First-principles data

[LAK] kesterite copper zinc germanium selenide: energy of formation = -0.47 eV/atom
[revTPSS] orthorhombic YNiSi3 (Cmmm, #65): energy of formation = -0.79 eV/atom
[revTPSS] CuAl2O4 (Fd-3m): energy of formation = -2.28 eV/atom; vs expt.: formation enthalpy = -1823 kJ/mol (298 K)
[r2SCAN meta-GGA] CdCl2-type nickel iodide (R-3m, #166): energy of formation = -0.35 eV/atom; vs expt.: formation enthalpy = -86 kJ/mol (298 K)
[PET-MAD (a learned potential that was trained on r2SCAN), at its own relaxed structure and not DFT's] delta-AuSn (P63/mmc, #194): energy of formation = -0.12 eV/atom; vs expt.: formation enthalpy = -30.5 kJ/mol (hexagonal, 298 K)
[r2SCAN+D3] monoclinic In6S7 (hexaindium heptasulfide) (P21/m, #11): energy of formation = -0.72 eV/atom
[LAK] skutterudite cobalt triarsenide: energy of formation = -0.12 eV/atom
[revPBE] triclinic Tl4Nb2S11 (P-1, #2) (remark: it relaxed far from the starting structure): energy of formation = -0.55 eV/atom
[MS2] delta-yttrium sulfide (P21/m, #11): energy of formation = -2.29 eV/atom; vs expt.: formation enthalpy = -1180 kJ/mol (298 K)
[SCAN] tetragonal RhSn2 (I4/mcm, #140): energy of formation = -0.36 eV/atom
[revPBE+D3] cubic Tb3Fe5O12 (terbium iron garnet) (Ia-3d, #230): energy of formation = -2.13 eV/atom
[MACE-MPA-0 (a learned potential that was trained on PBE), at its own relaxed structure and not DFT's] β-NbPt3: energy of formation = -0.67 eV/atom
[r2SCAN meta-GGA] rutile chromium dioxide (P42/mnm, #136): energy of formation = -2.18 eV/atom; vs expt.: formation enthalpy = -599 kJ/mol, or -2.07 eV/atom (298 K, thermochemical tables)
[GGA-PBEsol] cubic Ba4Ag3Ge20 (Pm-3n, #223): energy of formation = -0.30 eV/atom
[HSE06 hybrid DFT] orthorhombic Sr2SnSe5 (P21212, #18): energy of formation = -1.30 eV/atom
[r2SCAN meta-GGA] Na2MnGe2Se6 (I4/mcm): energy of formation = -0.75 eV/atom
[PET-OMat (a learned potential that was trained on PBE), at its own relaxed structure and not DFT's] orthorhombic ZrPt (Cmcm, #63): energy of formation = -1.11 eV/atom; vs expt.: formation enthalpy = -0.99 eV/atom
[r2SCAN+rVV10, corrected for spin-orbit coupling] 6H-perovskite Ba3MgSb2O9: energy of formation = -2.61 eV/atom
[GGA-PBEsol] phenakite-type FLiBe: energy of formation = -3.11 eV/atom; vs expt.: formation enthalpy = -2272.7 kJ/mol (hexagonal, 298 K)
[r2SCAN+D4] rutile magnesium fluoride (P42/mnm, #136): energy of formation = -3.87 eV/atom; vs expt.: formation enthalpy = -1124.2 kJ/mol, or -3.8839 eV/atom (298 K)
[AM05] L21 Ni2VGa: energy of formation = -0.33 eV/atom
[HSE06 hybrid DFT] hexagonal Hg3AsS4Br (P63mc, #186): energy of formation = -0.29 eV/atom
[PBE+D3] rhombohedral antimony triiodide: energy of formation = -0.33 eV/atom; vs expt.: formation enthalpy = -100.42 kJ/mol (298 K)
[RPBE] orthorhombic BiO(IO3) (bismuth oxyiodate) (Pca21, #29): energy of formation = -0.56 eV/atom
[r2SCAN meta-GGA] eitelite Na2Mg(CO3)2: energy of formation = -2.04 eV/atom
[optB86b-vdW] GdN (Fm-3m): energy of formation = -1.79 eV/atom; vs expt.: formation enthalpy = -331 kJ/mol, or -1.72 eV/atom (rock salt)
[BLYP] monoclinic WCl4 (tungsten tetrachloride) (C2/m, #12): energy of formation = -0.92 eV/atom; vs expt.: formation enthalpy = -443.08 kJ/mol (298 K)
[DFT-LDA] tetragonal Y2Fe14B (P42/mnm, #136): energy of formation = -0.04 eV/atom
[r2SCAN meta-GGA] B2 NiAl (Pm-3m): energy of formation = -0.68 eV/atom; vs expt.: formation enthalpy = -120 kJ/mol (B2)
[rVV10] Ag3CuS2 (I41/amd): energy of formation = -0.06 eV/atom
[GGA-PBEsol] monoclinic KYbW2O8 (potassium ytterbium tungstate) (C2/c, #15): energy of formation = -2.46 eV/atom
[GGA-PBEsol] chlorargyrite (silver chloride): energy of formation = -0.42 eV/atom; vs expt.: formation enthalpy = -127 kJ/mol, or -0.6581 eV/atom (cubic, 298 K)